DFT results

We ran GLLB-SC on Sr4S3Se (space group Pm-3m) and found that its electron effective mass is 0.45 m_e.

When CsRbGeBr4 (space group I4mm) (+2% biaxial strain in the (110) plane, other dimensions held) is calculated with rMGGAC, the computed smallest direct gap is 1.757 eV.

We ran PBEsol on B1 SeY and found that its volume is 23.0 Å³/atom. Experimentally, it has a volume of 23.76 Å³/atom (diffraction).

When AgAl₅ (space group Pmmm) is calculated with PBEsol, the lowest optical phonon at the zone centre (negative if imaginary) is 81.64 cm⁻¹.

When Nb2Ru3Sn2 (space group R3m) is calculated with GW (G0W0 from HSE06), the computed band gap is 0.32 eV.

We ran PBEsol on Ta3In (space group Pm-3n) and found that its density of states within about 0.2 eV of the Fermi level is 1.469 states/eV per atom.

We ran HSE06+D3(BJ) on ordered TiTaSe₀.₅S₀.₅ (space group Imma) and found that its volume is 16.2 Å³/atom.

We ran HSE06 on N₃ScV₂ (space group Immm) and found that its density of states within about 0.2 eV of the Fermi level is 0.432 states/eV per atom.

We ran PBEsol on AlCuNiTi (space group F-43m) (remark: without LO-TO splitting) and found that its highest zone-center phonon is 313 cm-1.

We ran PBEsol on fluorite-type CoSi2 (space group Fm-3m) (+1% biaxial strain in the (111) plane) and found that its volume is 12.7 Å³/atom. In experiments on unstrained CoSi2 (Fm-3m), the volume is 12.87 Å³/atom (diffraction).

When AlAsGa₂P₂ (space group Cm) is calculated with r2SCAN, the bulk modulus is 84 GPa.

When CaWO4 (space group I41/a) (+1% uniaxial strain along [001]) is calculated with r²SCAN+D3(BJ), the mean electronic relative permittivity is 3.587, the long-wavelength refractive index (mean over directions) is 1.894 and the birefringence (extraordinary less ordinary index) is 0.013. Measurements on unstrained CaWO4 (scheelite, I41/a) find an electronic permittivity of 3.65 (in the basal plane), a refractive index of 1.918 (at 589 nm) and a size of the birefringence of 0.017 (at 589 nm).

We ran r2SCAN on NSnY₂ (space group R-3m) and found that its resistivity at 300 K is 32.7 μΩ cm.

We ran HSE06 on Cr₃V (space group Immm) and found that its volume is 11.5 Å³/atom.

When Al₃MoSc₂ (space group R-3m) is calculated with r2SCAN, the formation energy is -0.47 eV/atom.

We ran PBEsol on Al₂B₃N₅ (space group R3m) (at 20 GPa) and found that its volume is 7.2 Å³/atom.

When AsGa₃NP (space group P3m1) is calculated with LDA, the density of states within about 0.2 eV of the Fermi level is 0.089 states/eV per atom.

We ran GFN1-xTB (tight binding) on In5PAs4 (space group I-4) and found that its bulk modulus is 55 GPa.

We ran PBEsol on CdO (space group P4₂/mnm) (remark: without LO-TO splitting) and found that its highest zone-center phonon is 489 cm-1. Measurements on CdO (rocksalt, Fm-3m) find a highest zone-centre phonon of 262 cm⁻¹ (infrared measurements).

We ran r²SCAN+D3(BJ) on CIn4Cl6O (space group R3m) (remark: doubtful) and found that its hole mass (harmonic mean over directions) is 1.053 m_e.

When In₂Pd (space group Fm-3m) is calculated with r2SCAN, the volume is 21.8 Å³/atom.

When BaGa₂Pt₂ (space group I4/mmm) is calculated with HSEsol, the density of states within about 0.2 eV of the Fermi level is 0.445 states/eV per atom.

When AgPt₇ (space group Fm-3m) is calculated with r2SCAN (remark: doubtful), the density of states within about 0.2 eV of the Fermi level is 1.291 states/eV per atom.

When Ba₂BiLaO₆ (space group C2/m) is calculated with r²SCAN+D3(BJ)-ATM, the volume is 16.9 Å³/atom.